First-principles data

DFT-LDA gives a Hg_In center in fcc indium (1 out of 27) a N(E) within ~0.4 eV of EF of 0.436 states/eV per atom.
GGA-PBEsol gives epsilon-dititanium nitride an average volume per atom of 12.0 Å^3/atom. Experiment gives Ti2N (P42/mnm) a volume of 12.37 Å³/atom (diffraction).
GGA-PBE gives a (101)-oriented surface of α-cristobalite-like carbon dioxide (d_slab = 9.9 Å) an E_vac − E_VBM of 9.41 eV.
GGA-PBE predicts that the (11-20) surface of SrAl2Si2 in P-3m1 (4.2 Å film) (remark: doubtful: it includes the strain energy of another functional's geometry) has a specific surface energy of 0.86 J/m2.
GGA-PBE gives cubic zirconium carbide a N(E) within ~0.4 eV of EF of 0.164 states/eV per atom, a polarization-averaged intraband plasma energy of 3.126 eV and a direction-averaged ρλ of 31.92 10⁻¹⁶ Ω m².
r2SCAN+D3(BJ) gives an ultrathin sheet of lithium hydroxide (LiOH) in No. 129 (number of layers: 5) a conduction band minimum below the vacuum level of 0.59 eV.
vdW-DF-cx gives LaYO₂H₂ in No. 129 (remark: doubtful: it includes the strain energy of another functional's geometry) a ΔE_mix vs. P4/nmm LaOH and P4/nmm YOH of 21.72 meV/atom.
DFT-LDA gives WAu₃ in No. 225 (remark: doubtful: it includes the strain energy of another functional's geometry) a mixing enthalpy (reference states: W and Au, both in space group Im3̄m) of 469.2 meV/atom.
PBE+D3(BJ) predicts that 4H-NbSe2 in P-6m2 has an average volume per atom of 20.7 Å^3/atom. Experimentally, it has a volume of 21.56 Å³/atom (diffraction).
GLLB-SC gives KLi₂PS₄ in No. 121 a computed E_gap of 4.39 eV.
GFN1-xTB (tight binding) gives zinc-blende SiGe in F-43m an average volume per atom of 23.1 Å^3/atom.
GGA-PBE gives a (0001)-oriented surface of ordered Si₀.₅Sn₀.₅ in No. 187 (slab thickness 21.1 Å, H-passivated) a conduction band minimum below the vacuum level of 4.24 eV.